1. K2CaGeCl6 (R3, #146): r²SCAN+rVV10 shifted to the HSE06 gap refractive index perpendicular to the c axis at 589 nm 1.84, n (E ∥ c, λ = 589 nm) 1.82
2. Ba3Gd4O9 (R32, #155): r²SCAN shifted to the HSE06 gap refractive index perpendicular to the c axis at 589 nm 2.00, n (E ∥ c, λ = 589 nm) 2.01
3. LiAgP2S6 (C2/c): r²SCAN shifted to the HSE06 gap b-axis refractive index at 589 nm 2.58, n(589 nm) at 41° from the a axis 2.59, index of refraction at 589 nm for light polarized 21° from the c-axis 2.70
4. copper tantalum sulfide (Cu3TaS4) (Pmn21, #31): r²SCAN shifted to the HSE06 gap index of refraction for a-polarized light (589 nm) 3.89, b-axis refractive index at 589 nm 3.96, n (E ∥ c, λ = 589 nm) 4.05; vs experiment: Cu3TaS4 (P-43m): refractive index = 2.19 (film, at 852 nm, optical interference fringes)
5. RbZnInBr4 (P21/m): r²SCAN+rVV10 shifted to the HSE06 gap b-axis refractive index at 589 nm 1.98, n(589 nm) at 32° from the a axis 1.99, index of refraction at 589 nm for light polarized 13° from the c-axis 2.05
6. Ba8Sb5I (I-4, #82): r²SCAN+rVV10 shifted to the HSE06 gap refractive index perpendicular to the c axis at 589 nm 4.30, n (E ∥ c, λ = 589 nm) 4.25
7. Sr2SeO5 (I4mm, #107): r²SCAN shifted to the HSE06 gap refractive index perpendicular to the c axis at 589 nm 1.83, n (E ∥ c, λ = 589 nm) 1.75
8. BiO2 (Pmc21): r²SCAN shifted to the HSE06 gap index of refraction for a-polarized light (589 nm) 2.63, b-axis refractive index at 589 nm 2.84, n (E ∥ c, λ = 589 nm) 3.04
9. RbNaAgBi (P21/m, #11): r²SCAN shifted to the HSE06 gap + SOC n(589 nm) at 11° from the a axis 3.01, b-axis refractive index at 589 nm 3.98, index of refraction at 589 nm for light polarized 26° from the c-axis 4.65
10. Cu2Fe3Sb(PO4)6 (P1): r²SCAN+U shifted to the HSE06 gap index of refraction at 589 nm for light polarized 37° from the c-axis 1.73, RI at 589 nm (vibration direction 57° from b) 1.81, n(589 nm) at 29° from the a axis 1.84
11. C10H14GeN6O4 (C2/c, #15): r²SCAN+rVV10 shifted to the HSE06 gap b-axis refractive index at 589 nm 1.66, n (E ∥ c, λ = 589 nm) 1.73, index of refraction for a-polarized light (589 nm) 1.94
12. AgBS2 (R3c, #161): r²SCAN shifted to the HSE06 gap refractive index perpendicular to the c axis at 589 nm 2.54, n (E ∥ c, λ = 589 nm) 2.11
13. TlCr3Se5 (C2/m): r²SCAN shifted to the HSE06 gap b-axis refractive index at 589 nm 4.05, index of refraction at 589 nm for light polarized 3° from the c-axis 3.95, refractive index at 589 nm for light polarized almost perpendicular to the bc plane 4.33
14. CsSrPdF6 (Imma, #74): r²SCAN shifted to the HSE06 gap index of refraction for a-polarized light (589 nm) 1.61, b-axis refractive index at 589 nm 1.85, n (E ∥ c, λ = 589 nm) 1.62
15. CsLuMnO3 (Cmcm, #63): r²SCAN+U shifted to the HSE06 gap index of refraction for a-polarized light (589 nm) 1.97, b-axis refractive index at 589 nm 1.89, n (E ∥ c, λ = 589 nm) 1.94
16. C5H9Br3O2 (P21/m, #11): r²SCAN+rVV10 shifted to the HSE06 gap n(589 nm) at 4° from the a axis 1.64, refractive index at 589 nm approximately along c* 1.78, b-axis refractive index at 589 nm 1.79